Computed values

Q: What does HSE06 give for ScPt2In (space group P4/mmm) (remark: without LO-TO splitting)?
A: The top optical phonon is 298 cm-1.

Task: estimate the PBEsol result for LiBaBi (space group P4/nmm) (remark: without LO-TO splitting).
Answer: top optical phonon 324 cm-1

Q: What does PBEsol give for Ta3W5 (space group Im-3m) (remark: without LO-TO splitting)?
A: The top optical phonon is 212 cm-1.

Task: estimate the r²SCAN result for B-Ta2O5 (space group C2/c) (-1.5% biaxial strain in the (001) plane, other dimensions held) (remark: without LO-TO splitting).
Answer: top optical phonon 972 cm-1

Task: estimate the r²SCAN result for Zr3C2 (space group P-3m1) (under biaxial strain of -0.75% in the (11-20) plane) (remark: without LO-TO splitting).
Answer: top optical phonon 567 cm-1

Q: What does HSE06 give for CaMgZn2In (space group I-4m2) (remark: without LO-TO splitting)?
A: The top optical phonon is 225 cm-1.

Q: What does r²SCAN give for D019 Fe3Ga (under biaxial strain of -0.8% in the (10-10) plane) (remark: without LO-TO splitting)?
A: The top optical phonon is 312 cm-1.

Q: What does PBEsol give for TaRuIrAl (space group Pmmm) (remark: without LO-TO splitting)?
A: The top optical phonon is 315 cm-1.

Q: What does PET-MAD-S 1.6 (machine-learned potential) give for Ba2MgCrO6 (space group Fm-3m) (remark: without LO-TO splitting)?
A: The top optical phonon is 717 cm-1.

Q: What does r²SCAN give for Ta2Nb7 (space group C2/m) (remark: without LO-TO splitting)?
A: The top optical phonon is 196 cm-1.

Task: estimate the PET-OMat-S (machine-learned potential) result for TiNbMo4 (space group P-3m1) (remark: without LO-TO splitting).
Answer: top optical phonon 291 cm-1

Task: estimate the vdW-DF3-opt2 result for caesium nitrite (space group Amm2) (remark: without LO-TO splitting).
Answer: top optical phonon 1279 cm-1

Q: What does PBEsol give for Ta4Mo3 (space group P6/mmm) (remark: without LO-TO splitting)?
A: The top optical phonon is 327 cm-1.

Task: estimate the PET-MAD-S 1.6 (machine-learned potential) result for Ga5AlP3Sb3 (space group P3m1) (remark: without LO-TO splitting).
Answer: top optical phonon 432 cm-1

Task: estimate the rVV10 result for tetradymite-type Sb2SeTe2 (P = 1 GPa) (remark: without LO-TO splitting).
Answer: top optical phonon 170 cm-1
In experiments on Sb2SeTe2 (rhombohedral tetradymite-type, R-3m) at ambient pressure, the highest zone-centre phonon is 168 cm⁻¹ (300 K, polarised micro-Raman).

Q: What does WC give for RbAg2RhF6 (space group R-3) (remark: without LO-TO splitting)?
A: The top optical phonon is 513 cm-1.